- Hf3Pt [Pm-3n, cubic]: PET-OMat-S (machine-learned potential) mean atomic volume 19.7 A^3/atom
- MoPd [R-3m, rhombohedral]: PET-OMAD-S (machine-learned potential) mean atomic volume 14.8 A^3/atom
- Cs2SeS2 [Cmc21, orthorhombic], -2% uniaxial deformation along [001]: SevenNet-0 (machine-learned potential) mean atomic volume 37.8 A^3/atom
- K2ZrTaO6 [Fm-3m, cubic]: MACE-MPA-0 (machine-learned potential) mean atomic volume 14.2 A^3/atom
- CuAl2-type Cr2B: MACE-MPA-0 (machine-learned potential) mean atomic volume 9.4 A^3/atom [lab value: volume 9.67 Å³/atom (diffraction)]
- LaPd4Al3 [C2/m, monoclinic], under biaxial strain of -1% in the (0001) plane: DFT (r2SCAN) mean atomic volume 17.5 A^3/atom
- Rb3CrS4 [I-43m, cubic]: N12 mean atomic volume 30.8 A^3/atom
- Ni3Au2AgIn2 [Amm2, orthorhombic]: DFT (PBEsol) mean atomic volume 15.2 A^3/atom
- Zr2CoNiBi2 [P-4m2, tetragonal]: WC mean atomic volume 19.7 A^3/atom
- Ni2In3 [P-3m1, trigonal], -1.2% uniaxial deformation along [0001]: CHGNet 0.3.0 (machine-learned potential) mean atomic volume 18.1 A^3/atom [lab value: unstrained Ni2In3 (P-3m1): volume 17.65 Å³/atom (diffraction)]
- Sn13C [I-4m2, tetragonal]: DFT (r2SCAN) mean atomic volume 32.2 A^3/atom
- Ag9Cu [P4/m, tetragonal]: PET-OMAD-S (machine-learned potential) mean atomic volume 16.1 A^3/atom
- ZrTaW2C4 [C2/m, monoclinic], at 3 GPa: DFT (PBEsol) mean atomic volume 10.8 A^3/atom
- AlAsSSe3 [P1]: HISS+SOC mean atomic volume 26.9 A^3/atom
- LaNiCuSi2 [P4/nmm, tetragonal]: DFT (r2SCAN) mean atomic volume 16.5 A^3/atom
- Mn7Si [Fm-3m, cubic]: DFT (r2SCAN) mean atomic volume 14.2 A^3/atom
- In2AlSb3 [I4/mmm]: DFT (r2SCAN) mean atomic volume 26.7 A^3/atom
- CuO2F [C2221, orthorhombic]: r²SCAN+D3(BJ) mean atomic volume 10.2 A^3/atom
- NbMoRu2Co2 [Cm], -1.5% biaxial strain in the (001) plane: DFT (r2SCAN) mean atomic volume 13.2 A^3/atom
- Zn2In2GaGe [P1, triclinic], under biaxial strain of +0.8% in the (001) plane: PET-MAD-S 1.6 (machine-learned potential) (remark: doubtful) mean atomic volume 20.2 A^3/atom
- CsNa2Bi [Fm-3m, cubic]: PBEsol+D3 mean atomic volume 32.7 A^3/atom
- SnO2 [I4/m, tetragonal]: MACE-MPA-0 (machine-learned potential) mean atomic volume 15.6 A^3/atom [lab value: SnO2 (P42/mnm): volume 11.92 Å³/atom (diffraction)]
- C4H5N3O2 [P1, triclinic], at 4 GPa: r²SCAN+D3(BJ) mean atomic volume 7.9 A^3/atom [lab value: C4H5N3O2 (P1) at ambient pressure: volume 9.69 Å³/atom (105 K, diffraction)]
- LiVNO [Pmmn, orthorhombic]: DFT (PBEsol) mean atomic volume 8.2 A^3/atom